First-principles data

formula & symmetry & system & functional & remark & result & experiment \\
\hline
Na2TlHf6N9 & P-31m & neutral N vacancy & DFT (PBEsol) & - & change in total cell magnetization due to one vacancy 0.00 μB & - \\
PbY$_3$Bi$_4$Te$_{12}$ & R3m & - & r²SCAN+rVV10 & - & calculated bandgap 0.00 eV & - \\
Na$_3$AlO$_3$ (11$\bar{1}$) & C2/m & - & DFT (r2SCAN) & - & ionization potential (IP) 4.24 eV & - \\
chalcopyrite ZnSnAs$_2$ & I$\bar{4}$2d & - & DFT (r2SCAN) & - & average volume per atom 25.3 A^3/atom & volume 25.04 Å³/atom (diffraction) \\
ordered Sn$_{0.5}$Si$_{0.5}$S$_2$ & I$\bar{4}$ & - & DFT (r2SCAN) & - & net spin moment 0.00 μB per atom & - \\
Ca6Mg7Pt16 & Fm-3m & - & DFT (r2SCAN) & - & theoretical density 11.03 g/cm³; energy of cohesion 4.79 eV/atom; Fermi-level density of states 0.31 per eV per atom & - \\
Dy$_2$NiSi$_6$ & Cmce & - & DFT (r2SCAN) & - & modulus of elasticity in shear 89 GPa; modulus of elasticity in tension 213 GPa & - \\
HfTiO4 & C2/m & (001) surface & DFT (r2SCAN) & - & ΔE$_{ads}$(H$_2$O) with the XC functional of this run -0.85 eV; ΔE$_{ads}$(NH$_3$) with the XC functional of this run -1.06 eV; adsorption energy difference (H$_2$O minus NH$_3$) with the functional used in the calculation 0.21 eV & - \\
Bi$_2$MgO$_6$ & P$\bar{3}$1m & - & r²SCAN+rVV10 & - & modulus of elasticity in shear 54 GPa; modulus of elasticity in tension 139 GPa & - \\
ordered Mg$_{0.5}$Zn$_{0.5}$Te & P$\bar{4}$m2 & - & r²SCAN+rVV10 & - & theoretical density 4.66 g/cm³; formation energy with respect to competing phases 20 meV atom⁻¹; energy of cohesion 2.87 eV/atom & - \\
Sr$_3$BeO$_4$ (100) & Pbcm & - & r²SCAN+rVV10 & - & ionization potential (IP) 4.51 eV & - \\
MgMoB4 & Immm & - & DFT (r2SCAN) & - & modulus of elasticity in shear 208 GPa; modulus of elasticity in tension 483 GPa & - \\
HfTa$_2$C$_3$ & Pmmn & - & DFT (r2SCAN) & - & K$_0$ 307 GPa & - \\
CuGaSiTe$_2$Se$_2$ & C2 & - & r²SCAN+rVV10 & - & theoretical density 5.27 g/cm³; formation energy with respect to competing phases 38 meV atom⁻¹; energy of cohesion 3.56 eV/atom & - \\
CuMg$_{14}$AlO$_{16}$ (010) & Pmmm & - & DFT (r2SCAN) & - & surface energy per unit area 0.98 J m⁻² & - \\
V$_2$W$_{13}$MoSnAs & I4mm & - & DFT (r2SCAN) & - & calculated bandgap 0.00 eV & - \\
BaSrTiO$_4$ & P4/nmm & - & hybrid DFT (HSE06) & - & formation enthalpy -3.12 eV/atom & BaSrTiO4 (phase not stated): formation enthalpy -2276.1 kJ/mol \\
Re$_3$Co (0001) & P6$_3$/mmc & - & DFT (r2SCAN) & - & surface energy per unit area 2.91 J m⁻² & - \\
Al2V4O13 & C2/m & - & DFT (r2SCAN) & - & calculated minimum direct energy gap 1.14 eV & - \\
LiGdMg$_2$Mo$_6$O$_{16}$ & P3m1 & - & r²SCAN+U & the magnetic order is undecided & net spin moment 0.27 μB per atom & - \\
Ba$_2$HfSnO$_6$ & P4/mmm & - & the study of doping limits (r²SCAN, against HSE06's band edges) & - & E$_F$ − E$_V$ at the p-type doping limit 0.71 eV; n-type pinning energy below the CBM -0.61 eV & - \\
Na$_7$Mg$_8$CdOF$_{23}$ (001) & Pm & - & r²SCAN+rVV10 & - & surface energy per unit area 0.80 J m⁻² & - \\
Ca$_2$Sc$_2$O$_5$ & Cmcm & - & hybrid DFT (HSE06) & - & calculated minimum direct energy gap 5.07 eV & - \\
HfTaTc$_2$ & Fm$\bar{3}$m & - & DFT (r2SCAN) & - & modulus of elasticity in shear 103 GPa; modulus of elasticity in tension 269 GPa & - \\
Ti3Ga2N2 & P-3m1 & (0001) surface & PET-MAD, on structures that it relaxed and DFT didn't & on (0001), nearest to Ga & MLIP activation barrier E$_a$ for H$_2$ dissociation from the gas phase at MLIP-optimized geometries 0.89 eV; H$_2$ dissociation TS energy from a machine-learning potential on structures it optimized 0.89 eV & - \\
CaFe2O4-type BaGd$_2$O$_4$ & - & - & hybrid DFT (HSE06) & - & calculated minimum direct energy gap 4.68 eV; calculated band gap in the presence of spin-orbit coupling 4.66 eV & - \\
Ca6Zr7Tc(BO3)14 & R-3 & (12-32) surface, on: cation & DFT (r2SCAN) & - & adsorption energy E$_{ads}$ of CO on a surface metal or metalloid cation -2.04 eV; adsorption energy E$_{ads}$ of H$_2$O on a surface metal or metalloid cation -0.93 eV; adsorption energy difference (CO minus H$_2$O) at a metal or metalloid cation site -1.12 eV & - \\
LiRe$_2$Al & F$\bar{4}$3m & - & DFT (r2SCAN) & - & modulus of elasticity in shear 100 GPa; modulus of elasticity in tension 260 GPa & - \\
Os$_4$Ir$_5$ & I4/mmm & - & DFT (r2SCAN) & - & average volume per atom 14.1 A^3/atom & - \\
FeB-type YCu & Pnma & - & DFT (r2SCAN) & - & theoretical density 5.89 g/cm³; formation energy with respect to competing phases -39 meV atom⁻¹; energy of cohesion 4.25 eV/atom; Fermi-level density of states 0.62 per eV per atom & - \\
Pd$_4$CuAg (01$\bar{1}$1) & P$\bar{3}$m1 & - & DFT (r2SCAN) & - & work function Φ 4.90 eV & - \\
CsKLi4Se2S & C2/m & (100) surface & DD-RSH-CAM, as a correction to r²SCAN & - & DD-RSH-CAM electron affinity -1.14 eV; DD-RSH-CAM ionization potential of the most stable surface 3.16 eV & - \\